compound & symmetry & measured & functional & volume [Å³/atom] \\
\hline
RhAsSe & P2$_{1}$3, #198 & - & r2SCAN & 17.7 \\
half-Heusler LiCdSb & - & - & r2SCAN & 24.9 \\
CaSc$_{2}$O$_{4}$ & Pnma, #62 & volume = 12.20 Å³/atom (diffraction) & r2SCAN & 11.7 \\
molybdenite (MoS$_{2}$) & P6$_{3}$/mmc, #194 & volume = 17.86 Å³/atom (diffraction) & vdW-DF-cx & 17.6 \\
NiRhH$_{2}$ & I4$_{1}$/amd, #141 & - & PBEsol & 7.2 \\
CaSnP$_{2}$ & P3m1, #156 & - & r2SCAN & 26.1 \\
Ti$_{3}$Mo$_{2}$Zn & P$\bar{3}$m1, #164 & - & r2SCAN & 15.5 \\
LaYRu$_{4}$ & F$\bar{4}$3m, #216 & - & r2SCAN & 18.3 \\
WTcP$_{2}$ & P$\bar{6}$m2, #187 & - & r2SCAN & 14.2 \\
GeIr$_{2}$Se$_{2}$S & Pc, #7 & - & r2SCAN+rVV10 & 17.1 \\
Ba2Cu2Se & R-3m & - & r2SCAN & 29.4 \\
O-form P$_{2}$O$_{5}$ & - & volume = 12.45 Å³/atom (diffraction) & r2SCAN & 12.7 \\
BaSe$_{3}$ & P$\bar{4}$2$_{1}$m, #113 & volume = 28.15 Å³/atom (diffraction) & r2SCAN+rVV10 & 28.2 \\
K2MgRuH6 & P-3m1 & - & rev-vdW-DF2 & 14.7 \\
2H-TaSe$_{2}$ & - & volume = 21.58 Å³/atom (diffraction) & optB86b-vdW & 21.8 \\
ThRh2B2 & I4/mmm & - & r2SCAN & 14.6 \\
PtIn2 & Fm-3m & volume = 21.37 Å³/atom (diffraction) & r2SCAN & 21.9 \\
AuI$_{2}$Cl & P$\bar{4}$2$_{1}$m, #113 & - & LDA & 30.6 \\
AcHO & F-43m & - & r2SCAN+D4 & 16.9 \\
Sr$_{2}$Sb$_{2}$O$_{2}$Se$_{3}$ & C2/c, #15 & Sr2Sb2O2Se3 (P21/c): volume = 24.05 Å³/atom (295 K, diffraction) & r2SCAN+rVV10 & 23.8 \\
PbAuSe & P2$_{1}$3, #198 & - & r2SCAN & 25.0 \\
half-Heusler LiInSn & F-43m & volume = 24.80 Å³/atom (diffraction) & r2SCAN & 25.2 \\
KLiSe & P4/nmm, #129 & volume = 24.62 Å³/atom (diffraction) & r2SCAN+rVV10 & 23.9 \\
Li2AuBi & Cmcm & Li2AuBi (F-43m): volume = 18.38 Å³/atom (diffraction) & r2SCAN & 21.2 \\